Simulation summary

GGA-PBEsol predicts that argutite (GeO2) (at p = 5 GPa) (remark: without LO-TO splitting) has a highest optical phonon frequency at Γ of 844 cm-1. In experiments on GeO2 (rutile-type, P42/mnm) at ambient pressure, the highest zone-centre phonon is 873 cm⁻¹ (300 K, micro-Raman spectroscopy).

GGA-PBE gives Sc2InAlN4 [C2/m, No. 12] (+2.4% axial strain in the [100] direction) (remark: without LO-TO splitting) a highest optical phonon frequency at Γ of 630 cm-1.

MACE-MPA-0 (machine-learned potential) gives MnFe2Ni5 [C222, No. 21] (remark: without LO-TO splitting) a highest optical phonon frequency at Γ of 276 cm-1.

GGA-PBE predicts that V6PtSi [Pm-3, No. 200] ((001) in-plane biaxial strain of -2.25%) (remark: without LO-TO splitting) has a highest optical phonon frequency at Γ of 354 cm-1.